crystal	space group	functional	remark	result	experiment
AgCeCl8K2	No. 2	HSE06	-	calculated smallest direct band-gap energy Eg,dir 1.66 eV	-
CuGe2Sr3	No. 62	r2SCAN	-	maximum ρλ over the transport axes 217 ×10⁻¹⁶ Ω m²	-
BrCl3HgRb2	No. 71	r2SCAN+rVV10	-	mean Bader charge on rubidium atoms 0.88 e; mean Bader charge on mercury atoms 0.88 e; mean Bader charge on bromine atoms -0.57 e; mean Bader charge on chlorine atoms -0.69 e	-
Cd2F8GaNa	No. 65	r2SCAN	-	n(F 2p) per atom summed over filled states 5.7; F 2p-band center vs. VBM (occupied states) -1.75 eV	-
Ni2SnY	No. 51	r2SCAN	-	unscreened Drude ħω_p 3.90 eV; minimum unscreened ħω_p over polarizations 3.25 eV; lowest bulk plasmon energy 14.05 eV; plasmonic figure of merit −ε′/ε″ at 633 nm 0.21; solar absorptance of an opaque sample 38 %; luminous transmittance of a 10 nm thick film 28 %	-
Ac3Fe2O9Zn	No. 164	r2SCAN+U	-	plasma energy 2.04 eV; root-mean-square Fermi velocity 4.16 ×10⁵ m/s; ρ0λ product 52.5 ×10⁻¹⁶ Ω m²; lowest Drude plasma frequency 2.03 eV; maximum Drude plasma frequency 2.06 eV; best-axis ρλ 49.4 ×10⁻¹⁶ Ω m²	-
Na2Se2	P-62m	r2SCAN+rVV10 shifted to the HSE06 gap	-	real part of the refractive index at 589 nm with the electric field perpendicular to c 1.90; c-axis refractive index at 589 nm 2.97	-
Mn2Sn	No. 194	r2SCAN	-	volume per atom 17.8 Å³/atom	volume 15.48 Å³/atom (diffraction)
Ca3Sn2Zn	No. 62	r2SCAN	-	mean Bader charge on calcium atoms 1.36 e; mean Bader charge on zinc atoms -0.55 e; mean Bader charge on tin atoms -1.77 e	-
Sc2ZrAl	I4/mmm	r2SCAN	-	enthalpy of formation -0.23 eV per atom	-
Ti2PtGa2	P4/mbm	r2SCAN	-	electric field gradient (EFG) Vzz at titanium nuclei -3.08 ×10²¹ V/m²; quadrupole asymmetry parameter for titanium 0.13; magnitude of e²qQ/h at the Ti site 18.4 MHz; highest pure quadrupole resonance frequency of titanium 3.94 MHz; electric field gradient (EFG) Vzz at gallium nuclei 3.08 ×10²¹ V/m²; quadrupole asymmetry parameter for gallium 0.37	-
BaO6PuRh	No. 163	r2SCAN+U	-	magnetization M 0.00 μB per atom	-
Y4BiSb2Se	P2/m	r2SCAN+rVV10	-	DOS at the Fermi level 0.24 per eV per atom	-
TlNb(AsO4)2	P-3m1	r2SCAN shifted to the HSE06 gap	-	real part of the refractive index at 589 nm with the electric field perpendicular to c 1.92; c-axis refractive index at 589 nm 1.95	-
AlCo2Ir2MgTi2	No. 115	r2SCAN	-	volume per atom 13.7 Å³/atom	-
Nb2Pt3	Immm	r2SCAN	-	DOS at the Fermi level 0.56 per eV per atom	-
CaIn4Pt2Y	No. 38	r2SCAN	-	Pt–In nearest-neighbor distance 2.76 Å; Ca–Pt nearest-neighbor distance 2.99 Å; Y–Pt nearest-neighbor distance 3.00 Å	-
FeGaNi4	No. 12	r2SCAN	metallic, and in good metals electrons carry most of the heat	Pugh ratio (K/G) 2.63; speed of sound (longitudinal) 5.72 km/s; vt 2.87 km/s; average acoustic velocity 3.22 km/s; Debye temperature 429 K; minimum lattice thermal conductivity κ_min 1.3 W m-1 K-1	-
Ir4Sn3Y2Zn	No. 115	r2SCAN	-	absorptive part of the interband relative permittivity at 3 eV 13; absorptive part of the interband relative permittivity at 5 eV 8.3	-
S5SbY7	No. 63	r2SCAN	-	maximum ρλ over the transport axes 40.5 ×10⁻¹⁶ Ω m²	-
BiMn2Te	No. 187	r2SCAN	-	Mn–Te nearest-neighbor distance 2.88 Å; Mn–Bi nearest-neighbor distance 2.94 Å	-
Cs2ThI6	Fm-3m	r2SCAN+rVV10	-	enthalpy of formation -1.64 eV per atom	-
IrLa4Pd2	No. 12	r2SCAN	-	elastic stiffness C11 82.0 GPa; elastic stiffness C12 55.3 GPa; elastic stiffness C13 33.9 GPa; elastic stiffness C22 81.6 GPa; elastic stiffness C23 56.5 GPa; elastic stiffness C33 63.8 GPa	-
Cu3FeS4	No. 121	r2SCAN	-	plasma energy 3.44 eV; root-mean-square Fermi velocity 4.16 ×10⁵ m/s; ρ0λ product 19.7 ×10⁻¹⁶ Ω m²; lowest Drude plasma frequency 3.38 eV; maximum Drude plasma frequency 3.55 eV; best-axis ρλ 19.4 ×10⁻¹⁶ Ω m²	-